Calculations on a (100)-oriented surface of HfO2 in Pca2_1, no. 29 (t_film = 5.2 Å) with HSE06@PBE yield an ionization energy of 8.66 eV. Calculations on Ge replacing Al (next to 3 Al) in ordered LaAl1.5In0.5 in Pmm2, no. 25 (1 in every 12 substituted) with PBE+D3(BJ) (remark: doubtful: it includes the strain energy of another functional's geometry) yield an energy of substitution of -0.48 eV. Calculations on a (11-20)-oriented surface of AgCd in P-6m2, no. 187 (t_film = 6.0 Å) with PET-MAD-S 1.6 (machine-learned potential) yield a surface formation energy of 0.83 J/m2. Calculations on In2Ga3AlAs3P3 in P1, no. 1 with PET-MAD-S 1.6+D3(BJ) (machine-learned potential) yield a modulus of rigidity (Hill average) of 38.70 GPa, a Young's modulus (Voigt–Reuss–Hill average) of 97.89 GPa, a maximum zone-centre vibrational frequency of the computational cell of 410.8 1/cm, an energy relative to the composition-weighted average of In2Ga3AlAs6 and In2Ga3AlP6 in their C2 forms of 3.735 meV atom⁻¹, a ν_VRH of 0.265 and a hardness (Vickers, empirical estimate) of 5.844 GPa. With DFT (PBE), we obtain for B2 HfCo (remark: not the ground state) a magnetization M of 0.46 Bohr magnetons per atom. Experimentally, Pt (Fm-3m) has a mean surface energy of 2.28 J/m² (solid at melting point). Calculations on a (110)-oriented surface of fcc Pt (t_film = 12.5 Å) with DFT (PBEsol) yield a surface formation energy of 2.28 J/m2. Calculations on a nanosheet of SnO with HSE06 hybrid DFT yield an ionization energy of 5.99 eV. Calculations on a (11-20)-oriented surface of TiWN2 in P-6m2, no. 187 (t_film = 4.3 Å) with DFT (PBEsol) yield a workfunction of 4.10 eV. With PET-OMat-S (machine-learned potential), we obtain for a (110)-oriented surface of zincblende ZnS in F-43m, no. 216 (t_film = 5.7 Å) a surface formation energy of 0.45 J/m2. With HSEsol, we obtain for 3R-MoSSe a theoretical E_g (direct) of 2.156 eV. Calculations on a (100)-oriented surface of CaCdF4 in C2/m, no. 12 (t_film = 6.2 Å) with HSE06@PBE yield a theoretical bandgap energy of 6.52 eV. Calculations on Zn replacing Si (next to 5 Si, 2 Ta and 3 W) in TaWGeSi3 in Amm2, no. 38 (1 in every 18 substituted) with rev-vdW-DF2 yield a density of states N(E) averaged over approximately E_F ± 0.4 eV of 0.283 states/eV per atom. Calculations on a film with its surfaces parallel to the (110) planes of InN (thickness ~11 Å, Ga replacing the outermost In atoms) with PBE0@PBE yield a theoretical bandgap energy of 1.46 eV. With DFT (PBEsol), we obtain for Ge4SnC3 in P3m1, no. 156 a density of states N(E) averaged over approximately E_F ± 0.4 eV of 0.160 states/eV per atom. When NiAl (CsCl structure (B2), Pm-3m) is measured, the work function is 4.81 eV ((110) face, photoemission low-energy cutoff). Calculations on a (001)-oriented surface of NiAl in Pmmn, no. 59 (t_film = 20.4 Å) with PW91 yield a workfunction of 3.88 eV. With DFT (PBE), we obtain for Y replacing Hf (site 2 of 2) in ordered Hf0.75Zr0.25O2 in I-42m, no. 121 (1 in every 12 substituted) (remark: doubtful: the moment doesn't fit the electron count, so bands are partly filled on this k-mesh) a total magnetic moment per cell of 0.858 Bohr magnetons and a maximum spin magnetic moment on a single atom of 0.042 Bohr magnetons. Calculations on the (11-20) surface of MgHgZn3S5 in R3m (5.8 Å film) with DFT (PBEsol) yield an electron affinity of 3.85 eV. Calculations on a (010)-oriented surface of β-ZrSi (t_film = 10.0 Å) with DFT (PBE) yield a density of states N(E) averaged over approximately E_F ± 0.2 eV of 0.811 states/eV per atom. Calculations on a (100)-oriented surface of ordered Hf0.5Zr0.5Se2 in I-4m2, no. 119 (t_film = 10.5 Å) with HSE06 hybrid DFT yield a theoretical bandgap energy of 1.17 eV. Calculations on ordered Ga1.5Al0.5O3 in R3, no. 146 with DFT (PBEsol) yield a ΔE_f of -2.25 eV per atom. With DFT (PBEsol), we obtain for the (111) surface of NaTl-type LiCd in Fd-3m (3.9 Å film) (remark: doubtful: it includes the strain energy of another functional's geometry) a surface formation energy of 0.58 J/m2. Calculations on ordered Sn0.5Ge0.5Te0.75Se0.25 in Cm, no. 8 with DFT (PBE) yield a volume of 30.3 Å³/atom. With DFT (PBE), we obtain for a nanosheet of ordered Sn0.75Ge0.25S0.5Se1.5 (remark: doubtful) an electron affinity of 5.35 eV. Experiment gives TiZrCN (alloy, Fm-3m) a Poisson's ratio of 0.21 (sound velocity). Calculations on TiZrCN in P4mm with SevenNet-0 (machine-learned potential) yield an elastic constant C44 of 105.0 GPa and a ν_VRH of 0.271.